First-principles data

rev-vdW-DF2 run on rhombohedral AlCuBa₂ (R3m, no. 160) finished: density of states within about 0.2 eV of the Fermi level = 0.892 states/eV per atom, mean Fermi velocity = 2.820 10⁵ m/s
PBEsol run on Li6Au2IBr3 (C2) finished: mean electron effective mass = 0.50 electron masses
HISS run on Hf2ZrTiO8 (Imm2) finished: computed band gap = 5.03 eV
r2SCAN run on hexagonal AuHf₄N₂S (P6̄m2, no. 187) finished: lattice constant a = 3.288 Å, lattice constant c = 12.86 Å, density = 13.38 g/cm³, mean distance to the nearest neighbour = 2.379 Å
r2SCAN run on CuTa2Sb3 (P-4m2) finished: density of states within about 0.2 eV of the Fermi level = 0.536 states/eV per atom
PBEsol run on InGaNSb (Pm) finished: density = 6.538 g/cm³, mean distance to the nearest neighbour = 2.212 Å, lattice constant a = 5.707 Å, lattice constant b = 3.233 Å, lattice constant c = 9.157 Å, β of the conventional cell = 105.7 °
SevenNet-0 (machine-learned potential) run on orthorhombic Ga₂In₃P₄As (Imm2, no. 44), biaxially strained by -1.5% in the (001) plane (remark: without LO-TO splitting) finished: highest zone-center phonon frequency = 329 cm⁻¹
PBEsol run on orthorhombic V₃C₄ (Immm, no. 71) (remark: doubtful: the cell's symmetry or starting geometry may have kept it from a lower structure) finished: formation energy = 0.30 eV per atom
PBEsol run on CoCu5 (Cmmm), on the lattice of PdCu5 finished: lowest optical phonon at the zone centre (negative if imaginary) = 142.4 cm⁻¹
M06-2X run on tetragonal Al₄Ga₂P₃Sb₃ (P4̄m2, no. 115) finished: computed band gap = 3.30 eV
HSE06 run on tetragonal CdMgSi₂Sb₄ (I4̄, no. 82) finished: highest zone-centre vibration of the computed cell = 346.5 cm⁻¹
r2SCAN run on rhombohedral GaZr₂P (R3̄m, no. 166) finished: computed band gap = 0.00 eV
PBEsol run on rhombohedral WNiF₆ (R3̄, no. 148) finished: volume = 13.0 Å³ per atom
r2SCAN run on 3R-copper aluminum oxide finished: elastic constant C44 = 41.66 GPa, Poisson's ratio (Hill average) = 0.296, longitudinal speed of sound in a polycrystal = 7.747 km/s, transverse speed of sound in a polycrystal = 4.168 km/s, elastic Debye temperature = 645.2 K
Stillinger-Weber (force field) run on ZnCd4S2Se3 (R3m), +2% biaxial strain in the (0001) plane, other dimensions held finished: lowest optical phonon at the zone centre (negative if imaginary) = 43.27 cm⁻¹
PBEsol run on BaIrNiAu (R3m) finished: density of states within about 0.2 eV of the Fermi level = 0.598 states/eV per atom, mean Fermi velocity = 3.263 10⁵ m/s, shear modulus (Hill average) = 26.00 GPa, Young's modulus (Hill average) = 70.03 GPa, elastic constant C11 = 178.2 GPa, elastic constant C12 = 60.61 GPa
PBEsol run on orthorhombic HfZn₂O₄ (Pbam, no. 55) (remark: without LO-TO splitting) finished: highest zone-center phonon frequency = 684 cm⁻¹
AM05 run on trigonal Be₂LiNaAs₂ (P3̄m1, no. 164) finished: elastic constant C33 = 40.84 GPa, elastic constant C44 = 20.12 GPa, Poisson's ratio (Hill average) = 0.192, longitudinal speed of sound in a polycrystal = 5.363 km/s, transverse speed of sound in a polycrystal = 3.310 km/s, elastic Debye temperature = 424.3 K
MS1 run on cubic CuPdTiY (F4̄3m, no. 216) finished: formation energy = -0.33 eV per atom
PBEsol run on monoclinic Zn₂SrRbKSe₄ (Cm, no. 8) finished: bulk modulus = 23 GPa
HSE06 run on tetragonal MnSr₂O₄ (I4/mmm, no. 139), biaxially strained by -1.2% in the (100) plane (remark: not the ground state) finished: volume = 12.5 Å³ per atom [experiment: unstrained MnSr2O4 (I4/mmm): volume 12.80 Å³/atom (diffraction)]
rev-vdW-DF2 run on Sc3RuAg2 (P4/mmm), +1% uniaxial strain along [001] finished: density of states within about 0.2 eV of the Fermi level = 0.725 states/eV per atom, energy relative to the unstrained cell = 0.464 meV/atom, uniaxial stress, positive in tension = 0.739 GPa
PET-OMat-S (machine-learned potential) run on rhombohedral Al₄InP₅ (R3m, no. 160) finished: bulk modulus = 77 GPa
HSE06 run on rhombohedral HfAl₂MgO₆ (R3, no. 146) finished: volume = 9.7 Å³ per atom
PBEsol+U+SOC run on tetragonal gadolinium arsenate (I4₁/amd, no. 141), under +3.38% shear between [110] and [001] finished: largest spin moment on one atom = 6.809 μB, largest orbital moment on one atom, in size = 0.007 μB
rMS-RPBEl run on monoclinic Rb₂HOBr (P2₁/m, no. 11), +1% [001] uniaxial strain finished: volume = 30.9 Å³ per atom
r2SCAN run on Na2TlInF6 (R3), +4.5% shear strain between [0001] and [11-20] finished: computed band gap = 4.43 eV
PBEsol run on rhombohedral CuBa₂O₂F (R3̄m, no. 166) (remark: doubtful) finished: hole mass (harmonic mean over directions) = 5.040 m_e
r2SCAN run on orthorhombic PbHgSe₂ (Pmc2₁, no. 26) finished: formation energy = -0.36 eV per atom
PBEsol run on tetragonal Ag₂BeI₄ (I4̄2m, no. 121) (remark: without LO-TO splitting) finished: highest zone-center phonon frequency = 437 cm⁻¹
PBEsol run on trigonal AlB₂P₃ (P3m1, no. 156), -0.75% [0001] uniaxial strain finished: lowest optical phonon at the zone centre (negative if imaginary) = 106.9 cm⁻¹
LDA run on Pd3In2Ge (P6/mmm) finished: volume = 18.7 Å³ per atom